## NiPtSi in I-4m2, tetragonal
SevenNet-0 (machine-learned potential) results
Hill-averaged shear modulus G_H: 27.56 GPa
Hill-averaged Young's modulus: 78.73 GPa
stiffness matrix element C11: 212.1 GPa
stiffness matrix element C12: 169.4 GPa
stiffness matrix element C44: 32.68 GPa
ν (Hill average): 0.428

## CdH4O4Zn in P2/m, monoclinic, v_O[0] defect (3-fold site), 30-atom cell
DFT (LDA) results
computed largest eigenvalue gap in the neighborhood of the Fermi level: 2.719 eV
computed energy of the lowest unoccupied state relative to the highest occupied state: 2.719 eV

## Fe3Ni2(110) slab in C2/m, monoclinic, 3.7 Å film
MACE-MPA-0 (machine-learned potential) results
surface energy: 2.32 J/m2

## AlAsInSb(11-20) slab in R3m, rhombohedral, 6.5 Å film
HSEsol results
computed band gap E_g: 0.72 eV

## HfS8Sn2Zr in Pm, monoclinic
optB88-vdW results
remark: doubtful: it includes the strain energy of another functional's geometry
heat of formation: -1.09 eV/atom

## ZnTlAlO4 in R3m
MACE-MPA-0+D3(BJ) (machine-learned potential) results
mean atomic volume: 12.0 Å3/atom

## Mg2N2Sr in P-3m1, trigonal
DFT-PBE results
lattice parameter along the a axis: 3.639 angstrom
c: 6.397 angstrom
observed: a = 3.622, c = 6.359 Å

## KAuCl4 in I4/mcm
PET-OMAD-S+D3(BJ) (machine-learned potential) results
remark: without LO-TO splitting
ω_max(Γ): 348 cm⁻¹

## LuOs2Si2 in I4/mmm
PET-MAD-S 1.6 (machine-learned potential) results
heat of formation: -0.72 eV/atom

## wurtzite GaP in P63mc, Ge substituting for P, 1 in 18
rSCAN results
remark: doubtful
total spin magnetic moment of the cell: 0.246 Bohr magnetons
maximum local spin moment: 0.021 Bohr magnetons

## Hf3S3Se2Te, 2D sheet
DFT-PBE results
remark: doubtful: it includes the strain energy of another functional's geometry
heat of formation: -1.36 eV/atom

## Bi2GaIn(001) slab in P42/nmc, tetragonal, 9.9 Å film
rSCAN results
E_vac − E_F: 4.66 eV